With HSE06, we obtain for tetragonal SrMg2CrN4 (space group I-42m, No. 121) a theoretical bandgap energy of 2.16 eV.

Calculations on tetragonal Ba2LaNbO6 (space group I4/m, No. 87) with HSE06 yield a theoretical bandgap energy of 4.57 eV.

Calculations on rhombohedral LiAuCl2 (space group R-3m, No. 166) with r2SCAN yield a theoretical bandgap energy of 3.12 eV.

Calculations on Cs2WS4 (space group Ama2) with HSE06 yield a theoretical bandgap energy of 3.16 eV.

With r2SCAN+U, we obtain for monoclinic KCr3O6 (space group C2/m, No. 12) a theoretical bandgap energy of 0.00 eV.

Calculations on monoclinic sulfur trioxide (SO3) (space group P21/c, No. 14) with HSE06 yield a theoretical bandgap energy of 7.49 eV.

Calculations on K2LiGaAs2 (space group Pmmn) with r2SCAN+rVV10 yield a theoretical bandgap energy of 0.45 eV.

Calculations on hexagonal CsZnAs (space group P63/mmc, No. 194) with r2SCAN+rVV10 yield a theoretical bandgap energy of 0.79 eV.

Calculations on orthorhombic Rb2PdS2 (space group Immm, No. 71) with r2SCAN+rVV10 yield a theoretical bandgap energy of 1.32 eV.

With HSEsol, we obtain for tetragonal K2LiScP2 (space group P-4m2, No. 115) a theoretical bandgap energy of 2.37 eV.

With PBE, we obtain for rhombohedral ZrTa4C5 (space group R-3m, No. 166) a theoretical bandgap energy of 0.00 eV.

With PBEsol, we obtain for triclinic Li2Fe4S7 (space group P1, No. 1) a theoretical bandgap energy of 0.05 eV.

Calculations on monoclinic K2Al2Ti3O10 (space group C2/m, No. 12) with r2SCAN+rVV10 yield a theoretical bandgap energy of 2.27 eV.

Calculations on rhombohedral LuAuO2 (space group R-3m, No. 166) with HSE06 yield a theoretical bandgap energy of 3.54 eV.

With HSEsol, we obtain for orthorhombic CsCaMg3P3 (space group Pmm2, No. 25) a theoretical bandgap energy of 1.81 eV.

With HSE06, we obtain for orthorhombic barium bromide a theoretical bandgap energy of 5.35 eV.

Calculations on rhombohedral CsBiTe2 (space group R-3m, No. 166) with DD-r2SCANH with spin-orbit coupling yield a theoretical bandgap energy of 0.96 eV.

With HSE06, we obtain for trigonal Rb2SnTeO6 (space group P-31c, No. 163) a theoretical bandgap energy of 4.31 eV.

With PBE, we obtain for LiCaSb (space group Pnma) a theoretical bandgap energy of 0.66 eV.

Calculations on alpha-CsCl (space group Pm-3m) with an optimally tuned hybrid with spin-orbit coupling yield a theoretical bandgap energy of 8.59 eV. Experimentally, it has a band gap of 8.3 eV (CsCl type, mostly low-temperature values).

Calculations on rock-salt CsF (space group Fm-3m) with G0W0 with spin-orbit coupling yield a theoretical bandgap energy of 9.04 eV. In the lab, it shows a band gap of 9.9 eV.

With r2SCAN+rVV10, we obtain for monoclinic AgHg2Br5 (space group Cm, No. 8) a theoretical bandgap energy of 0.91 eV.

Calculations on K2NaYF6 (space group Fm-3m) with HSE06 yield a theoretical bandgap energy of 8.58 eV.

Calculations on VIBr (space group Pca21) with HSE06 yield a theoretical bandgap energy of 3.32 eV.

Calculations on cubic CuCr2Se4 (space group Fd-3m, No. 227) with r2SCAN+rVV10 yield a theoretical bandgap energy of 0.00 eV. Experimentally, it has a band gap of 0 eV (spinel, metallic, no gap).

With r2SCAN, we obtain for cubic Pa2TcCu (space group Fm-3m, No. 225) a theoretical bandgap energy of 0.00 eV.

Calculations on tetragonal Ni3Cu (space group I4/mmm, No. 139) with PBE yield a theoretical bandgap energy of 0.00 eV.

Calculations on monoclinic cobalt(II) fluoride (CoF2) (space group C2/m, No. 12) with r2SCAN+U yield a theoretical bandgap energy of 3.82 eV.

With r2SCAN, we obtain for Ac2Cu2O5 (space group Pbam) a theoretical bandgap energy of 0.32 eV.

With PBE, we obtain for BaPt (space group Fm-3m) a theoretical bandgap energy of 0.31 eV.

Calculations on rhombohedral Ba2Mg(BO3)2 (space group R-3m, No. 166) with HSE06 yield a theoretical bandgap energy of 6.55 eV.

Calculations on tetragonal CuMnCl4 (space group I-4, No. 82) with PBE yield a theoretical bandgap energy of 0.16 eV.